crystal, space group, expt., functional, remark, theoretical band gap [eV]
monoclinic MgCuAs₂O₇, P2₁/c, -, HSE, -, 4.3
trigonal OsKRbCl₆, P312, -, HSE, -, 1.7
monoclinic InAu₂NiO₆, C2/c, -, r2SCAN+U, -, 0.8
orthorhombic CdCa₂P₂, Cmc2₁, "optical gap = 1.98 eV (at an unstated temperature, by optical measurements)", HSE, -, 2.0
Cu2CdSiSe3S, Cm, -, HSE, -, 1.7
tetragonal HgLi₂I₄, I4̄2m, -, HSE, -, 3.0
rhombohedral Ti₃AgTe₆, R3̄, -, HSE, -, 0.0
Li2CdZrSe4, P2/m, -, HSE, -, 1.1
triclinic AgPS₄, P1̄, -, HSE, -, 1.1
monoclinic AgAlSe₂O₈, C2/m, -, HSE, -, 3.8
monoclinic C₆H₁₄CuO₈, P2₁/c, -, HSE, -, 4.4
rhombohedral SmOF, -, -, HSE, 4f levels left out, 6.2
monoclinic VTiCrSe₄, Cm, -, HSE, -, 1.2
C2H5CdN3O5S, P-1, -, HSE, -, 6.4
tetragonal Ir₄Ca₂GeSi₃, P4̄m2, -, HSE, -, 0.0
triclinic CrGaMn₂O₆, P1, -, HSE, -, 2.6